| compound | symmetry | case | expt. | theory | remark | result |
|---|---|---|---|---|---|---|
| Mn₉Fe₃Co₂Ge₂ | Pm, no. 6 | - | - | MACE-MPA-0 (machine-learned potential) | - | formation energy per atom -0.02 eV per atom |
| Sn2Ge3Si7 | Pm | neutral Si vacancy (site 1 of 7), 24-atom cell, from the pure elements | - | PET-MAD-S 1.6 (machine-learned potential) | - | E_f 2.22 eV |
| InSb2Se | - | neutral Se-on-In antisite in a sheet, 36-atom cell, from the pure elements | - | TM | doubtful: it includes the strain energy of another functional's geometry | E_f 1.70 eV |
| La₈AgCu₂(110) slab | C2/m, no. 12 | film thickness 9.9 Å | - | DFT-r2SCAN | - | mean density of states in a window of roughly ±0.2 eV centred on EF 1.158 states/eV per atom |
| AgRhF₄ | P2₁/c, no. 14 | neutral missing rhodium atom (VRh), 24 atoms/cell | - | DFT-r2SCAN | - | largest atomic spin magnetic moment 0.445 Bohr magnetons |
| CaSnN₂ | R3̄m, no. 166 | - | band gap = 2.3 eV (UV-vis diffuse reflectance) | DFT-PBEsol | - | calculated max. energy gap near EF 1.648 eV; calculated HOMO-LUMO gap 1.648 eV |
| TiRh₃In₂ | P4/mmm, no. 123 | - | - | DFT-PBEsol | - | incompressibility 181 GPa |
| BN | P6̄m2, no. 187 | gold substituting for boron (AuB) (site 1 of 2), Au doping level: 3.12% | - | DSH | - | calculated HOMO-LUMO gap 3.199 eV |
| LaInO3 | P63/mmc | Ba substituting for La, 1 in 6 | - | DFT-PBEsol | - | total spin magnetic moment of the cell 0.992 Bohr magnetons; largest atomic spin magnetic moment 0.068 Bohr magnetons |
| delta-Pd₂Al₃ | P3̄m1, no. 164 | nickel substituting for aluminum (NiAl) (11-fold site), 1 out of 27 | - | r2SCAN-L | - | mean density of states in a window of roughly ±0.4 eV centred on EF 0.301 states/eV per atom |
| padmaite (PdBiSe) | - | (001) slab, film thickness 12.8 Å | - | DFT-r2SCAN | - | surface energy 0.50 J m-2 |
| 6R-TaS2 | R3m | Se substituting for Ta (site 2 of 2), 1 in 8 | - | r2SCAN+D3(BJ) | - | substitution energy 4.88 eV |
| Hf₂TiGe₂ | C2/m, no. 12 | - | - | DFT-HSE06 | - | mean density of states in a window of roughly ±0.4 eV centred on EF 0.447 states/eV per atom |
| Y₂PdCuAl₄ | Amm2, no. 38 | - | - | PET-OMAD-S (machine-learned potential) | - | formation energy per atom -0.64 eV per atom |
| Zr3Au | P4/mmm | Li substituting for Au, 1 in 8 | - | DFT-PBEsol | - | mean density of states in a window of roughly ±0.4 eV centred on EF 0.838 states/eV per atom |
| Hf3S3Se2Te | Cm | sheet, 1 layer | - | r2SCAN+D3(BJ) | - | cleavage energy Ecl 0.31 J m-2 |
| VCoSi | R3̄m, no. 166 | - | - | DFT-r2SCAN | - | unit-cell parameter a 3.747 Å; unit-cell parameter c 19.69 Å |
| CaLaAuCu | F-43m | Eu substituting for Ca, 1 in 8 | - | DFT-PBEsol | - | substitution energy 0.00 eV |
| TaRh3 | - | (0001) film, about 11 Å thick | - | DFT-HSE06 | - | calculated energy gap 0.00 eV |
| Cd₅STe₄ | Cm, no. 8 | selenium substituting for tellurium (SeTe) (site 2 of 4), 1 out of 12 | - | SevenNet-l3i5 (machine-learned potential) | - | substitution energy -0.29 eV |
| CsAlCl₄ | Pnma, no. 62 | - | - | PBEsol+D3 | - | calculated energy gap 5.32 eV |
| La6P5S | C2/m | - | - | r2SCAN+D4 | - | formation energy per atom -1.99 eV per atom |
| WSi₇C₈ | Pm, no. 6 | germanium substituting for carbon (GeC) (site 2 of 8), 1 out of 16 | - | DFT-r2SCAN | - | mean density of states in a window of roughly ±0.4 eV centred on EF 0.156 states/eV per atom |
| Mo₃Ge₂Si₄ | I4/mmm, no. 139 | - | - | AM05 | - | mean density of states in a window of roughly ±0.4 eV centred on EF 0.164 states/eV per atom |